formula & space group & case & measured & functional & remark & result \\
\hline
trigonal Al$_{2}$LuScO$_{6}$ & P$\bar{3}$m1 & - & - & DFT-PBE & - & lattice constant a 3.303 Å; length of lattice vector c 11.55 Å; crystallographic density D$_{x}$ 5.627 g/cm³; average nearest-neighbor distance 1.931 Å; d$_{min}$(Sc–first shell) 2.148 Å; longest Sc–X distance (X = first-shell neighbor) 2.148 Å \\
orthorhombic NbMoHfN$_{3}$ & Imm2 & 16 GPa & - & DFT-PBEsol & - & lattice constant a 3.025 Å; cell parameter along the b axis 4.310 Å; length of lattice vector c 9.371 Å; crystallographic density D$_{x}$ 11.13 g/cm³; average nearest-neighbor distance 2.122 Å; mean bond length between the Mo site and its 6 nearest neighbours 2.192 Å \\
orthorhombic TaBiPb$_{2}$O$_{6}$ & Amm2 & under biaxial strain of +1.5% in the (100) plane & - & DFT-PBEsol & - & lattice constant a 7.990 Å; cell parameter along the b axis 6.425 Å; length of lattice vector c 6.614 Å; crystallographic density D$_{x}$ 8.806 g/cm³; average nearest-neighbor distance 2.074 Å; d$_{min}$(Ta–first shell) 1.844 Å \\
MnSO4 & Cmcm & spins ferromagnetic & MnSO4 (Cmcm): a = 5.267, b = 8.046, c = 6.848 Å (diffraction, on the paper's own axes); MnSO4 (α, Cmcm): density 3.46 g/cm³ (X-ray density, from lattice constants) & DFT-r2SCAN & - & lattice constant a 5.280 Å; cell parameter along the b axis 8.050 Å; length of lattice vector c 6.780 Å; crystallographic density D$_{x}$ 3.480 g/cm³; average nearest-neighbor distance 1.577 Å \\
NiCu5 & C2/m & +2% biaxial strain in the (001) plane & - & DFT-r2SCAN & - & lattice constant a 4.442 Å; cell parameter along the b axis 7.705 Å; length of lattice vector c 4.307 Å; crystallographic density D$_{x}$ 9.018 g/cm³; average nearest-neighbor distance 2.504 Å; d$_{min}$(Ni–first shell) 2.500 Å \\
orthorhombic Nb$_{3}$CaBa$_{2}$O$_{9}$ & Cmmm & +2% axial strain in the [100] direction & - & DFT-PBEsol & - & lattice constant a 5.843 Å; cell parameter along the b axis 16.95 Å; length of lattice vector c 4.031 Å; crystallographic density D$_{x}$ 6.135 g/cm³; average nearest-neighbor distance 2.177 Å; d$_{min}$(Ba–first shell) 2.824 Å \\
orthorhombic Sn$_{2}$Cu$_{3}$Ni$_{3}$ & Amm2 & under biaxial strain of -4.5% in the (001) plane & - & DFT-PBE & - & lattice constant a 4.120 Å; cell parameter along the b axis 5.203 Å; length of lattice vector c 9.959 Å; crystallographic density D$_{x}$ 9.398 g/cm³; average nearest-neighbor distance 2.544 Å; d$_{min}$(Sn–first shell) 2.603 Å \\
orthorhombic GaAu$_{2}$Fe$_{2}$V$_{7}$ & Pmmm & - & - & DFT-PBE & - & lattice constant a 4.771 Å; cell parameter along the b axis 4.847 Å; length of lattice vector c 14.32 Å \\
monoclinic Mg$_{6}$O$_{5}$S & P2/m & -1.5% axial strain in the [010] direction & - & DFT-PBEsol & - & lattice constant a 5.448 Å; cell parameter along the b axis 3.057 Å; length of lattice vector c 7.629 Å; crystallographic density D$_{x}$ 3.370 g/cm³; average nearest-neighbor distance 2.125 Å; d$_{min}$(Mg–first shell) 2.063 Å \\
TiMoN2 & P-6m2 & at 4 GPa & - & DFT-r2SCAN & - & lattice constant a 2.865 Å; length of lattice vector c 5.396 Å; crystallographic density D$_{x}$ 7.436 g/cm³; average nearest-neighbor distance 2.130 Å \\
BaSrTi2O6 & Fm-3m & +1.5% biaxial strain in the (111) plane & - & DFT-PBEsol & - & lattice constant a 7.941 Å; crystallographic density D$_{x}$ 5.528 g/cm³; average nearest-neighbor distance 2.145 Å; d$_{min}$(Sr–first shell) 2.786 Å; longest Sr–X distance (X = first-shell neighbor) 2.830 Å; perpendicular strain ε$_{⊥}$ along the (111) normal -0.863 % \\
tetragonal SnPbBa$_{2}$O$_{6}$ & I4/m & 6 GPa & - & DFT-r2SCAN & - & lattice constant a 5.854 Å; length of lattice vector c 8.395 Å; crystallographic density D$_{x}$ 8.040 g/cm³; average nearest-neighbor distance 2.196 Å; mean bond length between the Ba site and its 8 nearest neighbours 2.842 Å \\
tetragonal Al$_{2}$Co$_{4}$NbTi & P$\bar{4}$m2 & under biaxial strain of -1% in the (001) plane & - & DFT-PBE & - & lattice constant a 3.529 Å; length of lattice vector c 8.195 Å; crystallographic density D$_{x}$ 7.005 g/cm³; average nearest-neighbor distance 2.495 Å; d$_{min}$(Co–first shell) 2.495 Å; longest Co–X distance (X = first-shell neighbor) 2.740 Å \\
Fe2AsBr & P-6m2 & spins ferromagnetic & - & DFT-PBEsol & - & lattice constant a 3.617 Å; length of lattice vector c 5.858 Å; crystallographic density D$_{x}$ 6.668 g/cm³; average nearest-neighbor distance 2.414 Å \\
tetragonal SnHfSi$_{2}$O$_{8}$ & I$\bar{4}$m2 & under biaxial strain of -2% in the (110) plane & - & DFT-PBEsol & - & lattice constant a 6.557 Å; length of lattice vector c 5.885 Å; crystallographic density D$_{x}$ 6.325 g/cm³; average nearest-neighbor distance 1.702 Å; d$_{min}$(Hf–first shell) 2.096 Å; longest Hf–X distance (X = first-shell neighbor) 2.212 Å \\
orthorhombic PtZrSi$_{4}$ & Amm2 & 6 GPa & - & DFT-PBEsol & - & lattice constant a 4.093 Å; cell parameter along the b axis 3.506 Å; length of lattice vector c 12.22 Å; crystallographic density D$_{x}$ 7.550 g/cm³; average nearest-neighbor distance 2.590 Å; d$_{min}$(Zr–first shell) 2.739 Å \\
CoFe & Cmmm & - & CoFe (phase not stated): density 8031 kg/m³ & DFT-PBEsol & - & lattice constant a 2.789 Å; cell parameter along the b axis 3.998 Å; length of lattice vector c 3.957 Å; crystallographic density D$_{x}$ 8.640 g/cm³; average nearest-neighbor distance 2.420 Å; d$_{min}$(Fe–first shell) 2.420 Å \\
MgZn2In2O6 & R3m & - & - & DFT-PBEsol & - & lattice constant a 3.420 Å; length of lattice vector c 41.64 Å; crystallographic density D$_{x}$ 5.678 g/cm³; average nearest-neighbor distance 1.999 Å; d$_{min}$(Zn–first shell) 1.942 Å; longest Zn–X distance (X = first-shell neighbor) 2.054 Å \\
monoclinic CrVB$_{7}$C & Pm & under biaxial strain of +1.5% in the (001) plane & - & DFT-PBEsol & - & lattice constant a 4.794 Å; cell parameter along the b axis 2.863 Å; length of lattice vector c 5.442 Å; crystallographic density D$_{x}$ 4.238 g/cm³; average nearest-neighbor distance 1.791 Å; d$_{min}$(C–first shell) 1.686 Å \\
monoclinic WSnO$_{5}$ & Pm & 8 GPa & - & DFT-PBE & - & lattice constant a 3.733 Å; cell parameter along the b axis 3.749 Å; length of lattice vector c 6.504 Å; crystallographic density D$_{x}$ 6.992 g/cm³; average nearest-neighbor distance 1.900 Å; d$_{min}$(O–first shell) 1.806 Å \\
beta-copper(II) pyrophosphate & - & under biaxial strain of +0.5% in the (100) plane & unstrained Cu2P2O7 (C2/c): density 4.15 g/cm³ & DFT-PBEsol & not the ground state & lattice constant a 6.963 Å; cell parameter along the b axis 8.166 Å; length of lattice vector c 4.610 Å; crystallographic density D$_{x}$ 4.078 g/cm³; average nearest-neighbor distance 1.604 Å; d$_{min}$(Cu–first shell) 1.913 Å \\
K3VO4 & I-42m & at 4 GPa & K3VO4 (I-42m) at ambient pressure: a = 5.93, c = 8.11 Å (diffraction) & DFT-PBE & - & lattice constant a 5.500 Å; length of lattice vector c 10.05 Å; crystallographic density D$_{x}$ 2.538 g/cm³; average nearest-neighbor distance 2.043 Å; mean bond length between the K site and its 4 nearest neighbours 2.572 Å \\
orthorhombic HgLi$_{2}$GeO$_{4}$ & C222$_{1}$ & -1.5% axial strain in the [010] direction & - & DFT-PBEsol & - & lattice constant a 7.559 Å; cell parameter along the b axis 8.139 Å; length of lattice vector c 6.520 Å; crystallographic density D$_{x}$ 5.813 g/cm³; average nearest-neighbor distance 1.869 Å; d$_{min}$(Hg–first shell) 2.190 Å \\
In$_2$GaAlS$_6$ & P$\bar{6}$m2, #187 & under 1 GPa & - & DFT-PBE & - & lattice constant a 3.979 Å; length of lattice vector c 15.43 Å; crystallographic density D$_{x}$ 4.069 g/cm³; average nearest-neighbor distance 2.449 Å; d$_{min}$(Ga–first shell) 2.298 Å; longest Ga–X distance (X = first-shell neighbor) 2.529 Å \\